Simulation summary

orthorhombic barium tin germanide (Ba₂SnGe) (No. 38), +1.5% equibiaxial strain in (001) / HSEsol / density of states within about 0.2 eV of the Fermi level: 0.262 states/eV per atom / mean Fermi velocity: 2.872 10⁵ m/s / energy relative to the unstrained cell: 3.258 meV/atom / mean in-plane stress, positive in tension: 0.899 GPa
orthorhombic magnesium mercury cadmium sulfide (MgHg₂Cd₂S₅) (No. 44) / GW (G₀W₀@PBEsol) / computed smallest direct gap: 1.193 eV
tetragonal Zr-Nb-Ru compound ZrNbRu₂ (No. 123) / PET-OMat-S (machine-learned potential) / volume: 16.7 Å³ per atom
orthorhombic Zr₃SiSe (No. 63), +2.4% equibiaxial strain in (001) / HISS / volume: 21.0 Å³ per atom
tetragonal strontium chromium carbide (SrCr₂C₂) (No. 139), -0.5% equibiaxial strain in (001) / r2SCAN meta-GGA / lowest optical phonon at the zone centre (negative if imaginary): 75.33 cm⁻¹
tetragonal Al₂PAs (No. 115), P = 2 GPa / PET-MAD-S 1.6 (machine-learned potential) / volume: 21.1 Å³ per atom
cubic gold silicide (Au₇Si) (No. 225) / rSCAN / energy of formation: 0.12 eV per atom
monoclinic sodium actinium lutetium sulfide (Na₂AcLuS₄) (No. 10) / r2SCAN+SOC / volume: 24.6 Å³ per atom
Hf2MoSi6 (C222) / DFT (PBEsol) / resistivity at 300 K: 18.2 μΩ cm
cubic Mg-Ti-Cu compound MgTiCu₄ (No. 216), at the lattice parameters of MgHfCu₄ / DFT-LDA / density of states within about 0.2 eV of the Fermi level: 0.578 states/eV per atom
Tl2ZrCl4IBr (Cm), +4.5% biaxial strain in the (001) plane, other dimensions held / r2SCAN meta-GGA / mean electronic relative permittivity: 3.628 / long-wavelength refractive index (mean over directions): 1.905
B3 MgSe / DFT-LDA / bulk modulus: 51 GPa [experiment: MgSe (Fm-3m): bulk modulus 62.8 GPa (powder, energy-dispersive X-ray diffraction under pressure)]
rhombohedral NaNCO (No. 160) / DFT-LDA / energy of formation: -1.06 eV per atom [experiment: formation enthalpy -405 kJ/mol (298.15 K, critically evaluated thermochemical data)]
tetragonal scandium titanium aluminum carbide (Sc₂TiAlC) (No. 123) / MACE-MPA-0 (machine-learned potential) / volume: 16.9 Å³ per atom
trigonal GaInBP₃ (No. 156), +1% (0001) biaxial strain, out-of-plane dimension fixed / MACE-MPA-0 (machine-learned potential) / energy relative to the unstrained cell: 1.869 meV/atom / mean in-plane stress, positive in tension: 1.524 GPa
triclinic zirconium tantalum niobium selenide (Zr₂TaNb₅Se₁₂) (No. 1) / MACE-MPA-0+D3(BJ) (machine-learned potential) / lowest optical phonon at the zone centre (negative if imaginary): 38.82 cm⁻¹
trigonal GeSn₃S₇Se (No. 156) / r2SCAN+rVV10 / energy of formation: -0.49 eV per atom
TaB3 (C2/m), on the lattice of VB3 / r2SCAN+rVV10 / density of states within about 0.2 eV of the Fermi level: 0.085 states/eV per atom
OsSi2 (Fm-3m), on the lattice of FeSi2 / SCAN / density of states within about 0.2 eV of the Fermi level: 0.528 states/eV per atom / mean Fermi velocity: 7.443 10⁵ m/s
tetragonal manganese cadmium germanide (Mn₂CdGe) (No. 107) / HSE12s / computed band gap: 0.00 eV
monoclinic SnCd₂Se₃S (No. 8) / r2SCAN meta-GGA (remark: doubtful) / hole mass (harmonic mean over directions): 0.466 m_e
orthorhombic silver silicide (AgSi) (No. 71) / DFT (PBEsol) (remark: without LO-TO splitting) / top optical phonon: 410 cm⁻¹
monoclinic In₂Ag₂Te₃Se (No. 5) / r2SCAN+D3(BJ) / mean electron mass: 0.06 electron masses
triclinic Ni-Al compound NiAl₃ (No. 2) / r2SCAN meta-GGA / density of states within about 0.4 eV of the Fermi level: 0.438 states/eV per atom